Computed values

Calculations on VAu [P4/nmm] (on the lattice of TiAu) with r2SCAN+SOC yield an average DOS within approximately ±0.2 eV of the Fermi level of 0.694 states/eV per atom, a maximum atom-resolved spin moment of 0.942 Bohr magnetons and a largest magnitude of the atomic orbital moment μ$_L$ of 0.002 Bohr magnetons.
With HISS, we obtain for rhombohedral YZnPO [R$\bar{3}$m] (+2.25% shear, axes [1$\bar{1}$00] and [11$\bar{2}$0]) a computed bandgap of 2.20 eV.
With r2SCAN, we obtain for rutile RuO$_2$ (+1% isotropic strain within the (110) plane) a computed bandgap of 0.00 eV. Experiment gives unstrained RuO2 (P42/mnm) a band gap of 0 eV (a metal, no gap).
With MACE-MPA-0+D3(BJ) (machine-learned potential), we obtain for orthorhombic ScSbGa$_2$O$_6$ [Pcc2] a Debye temperature from elastic wave velocities of 321.9 K.
With LDA, we obtain for monoclinic BaSrTiSeS$_3$ [P2$_1$] (remark: doubtful) an orientationally averaged effective hole mass (harmonic average) of 1.000 m0.
Calculations on tetragonal Ti$_3$Al [I4/mmm] (lattice parameters set to Ti$_3$In values) with HISS yield an average DOS within approximately ±0.2 eV of the Fermi level of 0.595 states/eV per atom and an average Fermi velocity of 3.770 10⁵ m/s.
Calculations on Cs2InCl5 [I4mm] with r2SCAN+D4 yield a volume per atom of 35.8 Å^3/atom.
Calculations on orthorhombic Pb$_3$MgS$_4$ [Amm2] with PBEsol yield a lowest optical phonon frequency at Γ (imaginary shown as negative) of 20.71 cm-1.
With r2SCAN+D4, we obtain for monoclinic AgCuBi$_2$S$_2$Te$_2$ [C2] a volume per atom of 29.3 Å^3/atom.
Calculations on YCuBC [P4/nmm] with HSE06 yield a computed bandgap of 0.00 eV.
Calculations on tetragonal MoRuHg [I4mm] with PET-OMAD-S (machine-learned potential) yield a formation enthalpy of 0.23 eV atom⁻¹.
Calculations on orthorhombic FeAs$_2$ [Pnnm] with r2SCAN yield a volume per atom of 15.0 Å^3/atom. In experiments on it, the volume is 15.23 Å³/atom (diffraction).